Calculated properties

BiVO3 (R3m); MACE-MPA-0 (machine-learned potential) (remark: without LO-TO splitting); highest-frequency Γ mode without LO–TO splitting 538 cm⁻¹
K3TaNb2O9 (Cmmm), ε = +1% along [010], all other strain components zero; PBEsol; effective mass of electrons 0.39 m_0
HfNbTi2O8 (Cmm2), at 2.5 GPa; optB88-vdW; magnetization M 0.07 μB/atom
BaCuVF7 (C2); PBE+U; magnetization M 0.00 μB/atom
Al3GaS6 (R3); LDA; volume per atom 17.0 Å³ per atom
cristobalite-type BPO4; LDA; volume per atom 10.1 Å³ per atom [lab value: volume 10.38 Å³/atom (diffraction)]
PbSn2SSe2 (P-3m1), -3.6% biaxial strain parallel to (11-20); PBEsol (remark: without LO-TO splitting); highest-frequency Γ mode without LO–TO splitting 222 cm⁻¹
Pt4GeSi3 (Pm); r2SCAN; density of states N(E) averaged over approximately EF ± 0.2 eV 0.215 states/eV per atom
LiLaCrO4 (P4/nmm); PBE+U; volume per atom 12.0 Å³ per atom
ScTlS2 (P63/mmc), +1% biaxial strain parallel to (10-10); PET-OMAD-S (machine-learned potential); volume per atom 22.4 Å³ per atom
CdZnSSe (Pmm2); HSEsol; calculated band gap Eg 1.79 eV [lab value: Cd0.5Zn0.5S0.5Se0.5 (wurtzite, P63mc): band gap 2.45 eV (film, 300 K, optical transmission)]
InAl3O6 (R3), -1.5% biaxial strain parallel to (11-20); PBEsol; strain energy per atom 5.804 meV per atom; average of the two in-plane principal stresses (tension taken as positive) -6.341 GPa
Si2GeO6 (C222), uniaxial [100] strain of +1.6%; PBE+D3; volume per atom 14.8 Å³ per atom
In3GaAl4O12 (R3); revPBE; calculated band gap Eg 2.87 eV
Ni2AuSn (F-43m); MACE-MPA-0 (machine-learned potential); volume per atom 15.3 Å³ per atom
LaScO3 (C2/m), at 12 GPa; PBE; lattice parameter a 12.81 Å; b-axis length 3.697 Å; cell length c 6.232 Å; ρ_calc 5.857 g cm⁻³; average nearest-neighbor distance 2.144 Å; smallest first-neighbour distance of oxygen 1.955 Å [lab value: LaScO3 (perovskite, Pnma) at ambient pressure: density 5.786 g/cm³ (from unit-cell volume)]
Ni3Fe (Fm-3m); LDA (remark: doubtful: it includes the strain energy of another functional's geometry); enthalpy of formation 0.10 eV per atom
α-GeTe (R3m), +1.5% biaxial strain in the (0001) plane; PBEsol (remark: without LO-TO splitting); highest-frequency Γ mode without LO–TO splitting 116 cm⁻¹ [lab value: unstrained GeTe (rhombohedral, R3m): highest zone-centre phonon 122 cm⁻¹ (A1 mode, Raman)]
HgCd2S2Se (P3m1), -1.6% biaxial strain parallel to (0001); WC (remark: doubtful: the gap is so narrow that the bands may be crossed or inverted); calculated min. direct gap 0.078 eV
half-Heusler VFeSb; PBEsol; enthalpy of formation -0.28 eV per atom
Y2ScAlO6 (P4/mmm); MACE-MPA-0 (machine-learned potential); bulk modulus K 172 GPa
PtCu3 (Pm-3m); r2SCAN (remark: doubtful); mean carrier speed at the Fermi energy 6.410 10⁵ m/s
HfPtS4 (P2/m); rev-vdW-DF2; lattice parameter a 5.740 Å; b-axis length 3.607 Å; cell length c 5.910 Å; ρ_calc 6.814 g cm⁻³; average nearest-neighbor distance 2.453 Å; interaxial angle β in the conventional cell 92.05 degrees
rock salt TaC, uniaxial [111] strain of -0.75%; LDA (remark: doubtful: it includes the strain energy of another functional's geometry); strain energy per atom -0.737 meV per atom